Simulation summary

According to HSE12, Ni₂PbO₄ (Fd3̄m) has a largest local spin magnetic moment μ_spin of 1.762 μB. According to rVV10, CdI2-type vanadium diiodide (+3% strain applied along the [11̄00] axis) has a largest local spin magnetic moment μ_spin of 2.781 μB, a strain-induced change in total energy of 4.497 meV atom⁻¹ and a uniaxial stress (+ tensile, − compressive) of 1.498 GPa. At the rev-vdW-DF2+U level, copper metasilicate (Pmma) (remark: not the ground state) shows a largest local spin magnetic moment μ_spin of 0.724 μB. At the HSE06 level, Mn2Ge2STe3 (R3m) (remark: not the ground state) shows a largest local spin magnetic moment μ_spin of 4.667 μB. At the optB86b-vdW+SOC level, CuC₂N₂S₂ (P1̄) (remark: not the ground state) shows a largest local spin magnetic moment μ_spin of 0.417 μB and a largest magnitude of the atomic orbital moment μ_L of 0.035 μB. Experimentally, CuC2N2S2 (P-1) has an ordered moment of 0.3 μB (triclinic chain structure, for Cu, 1.4 K, powder neutron diffraction). According to vdW-DF2, rubidium hexafluororuthenate(V) (R3̄m) has a largest local spin magnetic moment μ_spin of 2.002 μB. At the MS0 level, NiRhF₆ (R3̄) (+2.4% isotropic strain within the (0001) plane) shows a largest local spin magnetic moment μ_spin of 1.793 μB. At the WC level, LiNi₂IO₆ (R3) shows a largest local spin magnetic moment μ_spin of 1.440 μB. According to PBEsol, PrTeF (P4/nmm) has a largest local spin magnetic moment μ_spin of 1.993 μB. At the HLE17 level, Ca₂MnI₆ (P3̄1m) shows a largest local spin magnetic moment μ_spin of 4.563 μB. At the rVV10 level, BaMnSn (P4/nmm) shows a largest local spin magnetic moment μ_spin of 3.911 μB. At the r²SCAN level, Mn₂SnS₄ (Cmmm) (under +2.25% shear between [010] and [100]) shows a largest local spin magnetic moment μ_spin of 4.431 μB, a strain-induced change in total energy of 1.239 meV atom⁻¹ and a shear stress τ of 0.878 GPa. According to SCAN+rVV10, LiCo₂GaS₄ (I4̄2m) has a largest local spin magnetic moment μ_spin of 2.409 μB. According to M06-SX, MnVF6 (R-3) has a largest local spin magnetic moment μ_spin of 4.640 μB. At the SCAN0 level, Cs2MoOCl5 (I4mm) shows a largest local spin magnetic moment μ_spin of 0.918 μB. According to r²SCAN+rVV10, CaInVF₆ (P312) (-2.25% strain applied along the [0001] axis) has a largest local spin magnetic moment μ_spin of 1.647 μB. According to r²SCAN, monoclinic wolframite-type CuWO4 (P2/c) (+2% biaxial strain in the (010) plane) (remark: not the ground state) has a largest local spin magnetic moment μ_spin of 0.705 μB and a strain-induced change in total energy of 5.555 meV atom⁻¹. Experiment gives unstrained CuWO4 (triclinic cuproscheelite, P-1) an ordered moment of 0.67 μB (for Cu). At the RS-DDH level, Fr2Mn2BrCl5 (Amm2) (+0.8% uniaxial strain along [100]) (remark: not the ground state) shows a largest local spin magnetic moment μ_spin of 4.581 μB. At the HISS level, CsRhF₆ (R3̄) shows a largest local spin magnetic moment μ_spin of 1.274 μB. At the WC level, RbCrS2 (R3m) shows a largest local spin magnetic moment μ_spin of 2.967 μB. According to HSE06, Rb2V2Br5Cl (Amm2) (remark: not the ground state) has a largest local spin magnetic moment μ_spin of 2.641 μB. According to mBEEF, Ba2ScRuO6 (Fm-3m) (remark: not the ground state) has a largest local spin magnetic moment μ_spin of 2.002 μB. As measured, it has an ordered moment of 2.04 μB (for Ru, 3 K, neutron powder diffraction). According to AM05, VMoF₆ (R3̄) (+2.25% strain applied along the [112̄0] axis) has a largest local spin magnetic moment μ_spin of 2.471 μB. According to HISS, CaMn₂As₂ (P3̄m1) (+3% isotropic strain within the (0001) plane) (remark: not the ground state) has a largest local spin magnetic moment μ_spin of 4.678 μB, a strain-induced change in total energy of 16.78 meV atom⁻¹ and an average in-plane normal stress (+ tensile, − compressive) of 3.686 GPa. According to mBEEF, K₂MnH₅ (P4/mmm) (remark: not the ground state) has a largest local spin magnetic moment μ_spin of 3.506 μB. At the PBEsol+SOC level, Cs₄IrO₄ (C2/m) shows a largest local spin magnetic moment μ_spin of 1.343 μB and a largest magnitude of the atomic orbital moment μ_L of 0.130 μB. According to LDA, HfVI₆ (C2/m) (-0.75% isotropic strain within the (0001) plane) has a largest local spin magnetic moment μ_spin of 2.684 μB. According to AM05, HfVSi2O7 (C2) has a largest local spin magnetic moment μ_spin of 2.627 μB. At the r²SCAN level, BiCrO3 (R3c) shows a largest local spin magnetic moment μ_spin of 2.508 μB. In the lab, BiCrO3 (monoclinic distorted perovskite, C2/c) shows an ordered moment of 2.55 μB (powder, for Cr, neutron diffraction). According to r²SCAN+D3(BJ), SrTiF₅ (C2/c) (at a pressure of 1.5 GPa) has a largest local spin magnetic moment μ_spin of 0.755 μB. At the PBEsol+U level, wolframite-type nickel molybdate (-3% isotropic strain within the (001) plane) (remark: not the ground state) shows a largest local spin magnetic moment μ_spin of 1.748 μB. Measurements on unstrained NiMoO4 (C2/m) find an ordered moment of 1.45 μB (for Ni, 1.5 K, neutron powder diffraction). According to OFR2, MgCdVO₄ (Cm) has a largest local spin magnetic moment μ_spin of 0.988 μB.